Calculated properties

1. kagome Bi5CsTi3: vdW-DF2 energy of formation -0.24 eV per atom
2. Rb4Ge(P2Se6)2 in Pca21: revPBE+D3 energy of formation -0.52 eV per atom
3. rock-salt LaS in Fm-3m: hybrid DFT (HSE06) energy of formation -2.35 eV per atom [experimental value: formation enthalpy = -464.42 kJ/mol (298 K)]
4. zincblende aluminum arsenide: PBE+D3 energy of formation -0.42 eV per atom [experimental value: formation enthalpy = -116.3 kJ/mol (zincblende, 300 K)]
5. zincblende gallium antimonide in F-43m, no. 216: r2SCAN, corrected for spin-orbit coupling energy of formation -0.23 eV per atom [experimental value: formation enthalpy = -41.9 kJ/mol]
6. orthorhombic ruthenium sesquisilicide: PBE+D3 energy of formation -0.70 eV per atom
7. cubic europium hexaboride (EuB6) in Pm-3m, no. 221: DFT (PBE) energy of formation -0.48 eV per atom
8. xenotime-type lutetium orthophosphate: rev-vdW-DF2 energy of formation -3.12 eV per atom [experimental value: formation enthalpy = -1956 kJ/mol (powder, 298.15 K, oxide-melt solution calorimetry)]
9. cubic GeRu2Ti in Fm-3m, no. 225: BLYP energy of formation -0.57 eV per atom
10. rocksalt thorium monocarbide: HSEsol energy of formation -0.36 eV per atom [experimental value: formation enthalpy = -29.6 kcal/mol (298.15 K, combustion calorimetry)]
11. Fe2Ge3 in P-4c2: DFT (r2SCAN) energy of formation 0.10 eV per atom
12. hexagonal bismuth telluride chloride (BiTeCl) in P63mc, no. 186: DFT (PBEsol) energy of formation -0.60 eV per atom [experimental value: formation enthalpy = -165.2 kJ/mol (298 K, from decomposition vapour pressure data)]
13. Li2EuGeS4 in I-42m: DFT (PBE) energy of formation -1.23 eV per atom
14. spinel ZnCr2S4 in Fd-3m: LAK energy of formation -1.12 eV per atom
15. ThOSe in P4/nmm: RPBE energy of formation -2.75 eV per atom
16. B1 chromium mononitride: vdW-DF2 energy of formation -0.51 eV per atom [experimental value: formation enthalpy = -28.2 kcal/mol, or -0.611 eV/atom (rock salt (B1), 298 K)]